Calculated properties

Nb2TiSnS8 (P3m1) | PBE+D3(BJ) | density: 4.348 g/cm³ | mean distance to the nearest neighbour: 2.480 Å | lattice constant a: 3.429 Å | lattice constant c: 22.84 Å | mean distance from the Ti site to its 6 nearest neighbours: 2.425 Å
half-Heusler NbRuSb (F-43m) | r2SCAN+SOC | volume: 19.5 Å³/atom
RuNiCl6, sheet | GGA-PBE | calculated smallest direct gap: 0.444 eV
CsLiI2 (P-3m1) | HSE06@PBE | calculated smallest direct gap: 4.377 eV
zirconium silicon telluride (ZrSiTe) (P4/nmm) | r2SCAN meta-GGA (remark: doubtful: it relaxed to a cell whose proportions differ from the given one's by over 8%) | bulk modulus: 44 GPa; vs measured: bulk modulus 40.9 GPa (single crystal, high-pressure single-crystal X-ray diffraction)
AlYPAs (R3m) | SCAN | mean electron mass: 0.62 m_e
Cd6TeS3Se2 (Cm), (001) biaxial strain, ε∥ = +1%, ε⊥ = 0 | Stillinger-Weber (force field) | energy relative to the unstrained cell: 2.152 meV/atom | mean in-plane stress, positive in tension: 1.247 GPa
GeBi2Te4, sheet | HSE06@PBE | calculated band gap: 0.72 eV
Bi2SnCa (P4/mmm) | PET-OMAD-S (machine-learned potential) | bulk modulus: 47 GPa
Fe3LaSi2 (P6/mmm) | PET-OMat-S (machine-learned potential) (remark: not the ground state) | elastic constant C44: 86.17 GPa | Poisson's ratio (Hill average): 0.290 | longitudinal speed of sound in a polycrystal: 5.358 km/s | transverse speed of sound in a polycrystal: 2.916 km/s | elastic Debye temperature: 394.3 K
rhombohedral germanium monoselenide | DFT-LDA | volume: 21.5 Å³/atom; vs measured: GeSe (Pnma): volume 22.91 Å³/atom (diffraction)
Sc3HfN4 (Pm-3m), uniaxial strain ε = +3% along [001] | MACE-MPA-0 (machine-learned potential) (remark: without LO-TO splitting) | top optical phonon: 505 cm-1
stishovite (silicon dioxide) | GW (G0W0 from PBE) | calculated band gap: 8.57 eV; vs measured: optical gap 8.75 eV (single crystal, 290 K, optical absorption threshold)
Co2Cs2O3 (Pnma) | r2SCAN meta-GGA | net moment: 0.00 μB/atom
NiHfSi (F-43m), (001) in-plane biaxial strain of +3% | GGA-PBEsol | mean electron mass: 0.80 m_e
Al2Ga3InN6 (P3m1), (0001) in-plane biaxial strain of -1.5% | GGA-PBEsol | volume: 11.4 Å³/atom
ordered Cd0.25Mg0.25Zn0.5Se (P-42m) | PET-OMat-S (machine-learned potential) | volume: 25.9 Å³/atom
caesium niobate (CsNbO3) (Pm-3m) | GGA-PBE | density: 6.387 g/cm³ | mean distance to the nearest neighbour: 2.244 Å | lattice constant a: 4.144 Å | shortest distance from Nb to another atom: 2.072 Å
elemental silver (Ag) (Fm-3m) | DFT-LDA (remark: doubtful) | density of states within about 0.2 eV of the Fermi level: 0.277 states/eV per atom
VZnAsO6 (Cm) | r2SCAN meta-GGA (remark: doubtful) | hole mass (harmonic mean over directions): 4.644 m_e
stannic oxide (SnO2) (P3_221) | AM05 | calculated band gap: 1.97 eV; vs measured: SnO2 (phase not stated): band gap 3.5 eV (approximate value, undoped n-type)
ZrAl2BaO6 (P4/mmm) | GGA-PBE | calculated smallest direct gap: 2.095 eV
cubic PTO | GGA-PBE (remark: doubtful) | mean electron mass: 0.66 m_e
palladium (Pd) (Im-3m) | AM05 | volume: 14.6 Å³/atom; vs measured: Pd (Fm-3m): volume 14.71 Å³/atom (diffraction)
Bi2FeAlO6 (R3), -2% biaxial strain in the (0001) plane | GGA-PBEsol (remark: not the ground state) | volume: 11.5 Å³/atom
InPdLaO4 (I4mm), 16 GPa | GGA-PBE (remark: doubtful) | density of states within about 0.2 eV of the Fermi level: 0.077 states/eV per atom
VSn3S4Se4 (P-3m1), -2% uniaxial strain along [1-100] | PBE+D3(BJ) | lattice constant a: 3.607 Å | lattice constant c: 23.41 Å | density: 5.294 g/cm³ | mean distance to the nearest neighbour: 2.567 Å | shortest distance from S to its first shell of neighbours: 2.554 Å | longest distance from S to its first shell of neighbours: 2.582 Å
Ga3AlAs4 (Amm2) | PW91 (remark: doubtful: it includes the strain energy of another functional's geometry) | energy relative to the Pmm2 order: -0.121 meV/atom
cinnabar-type mercuric selenide (P3_221) | PBE0@PBE | calculated band gap: 1.63 eV; vs measured: HgSe (F-43m): band gap 0.0 eV (zero-gap material)
InB5P6 (Amm2) | optB86b-vdW (remark: doubtful: it includes the strain energy of another functional's geometry) | energy of formation: 0.26 eV/atom
Al3FeTb5Dy3 (P6_3mc) | GGA-PBE | energy of formation: -0.23 eV/atom
Ge7Si (Pmm2), -3% biaxial strain in the (100) plane | DFT-LDA | energy relative to the unstrained cell: 22.57 meV/atom | mean in-plane stress, positive in tension: -5.605 GPa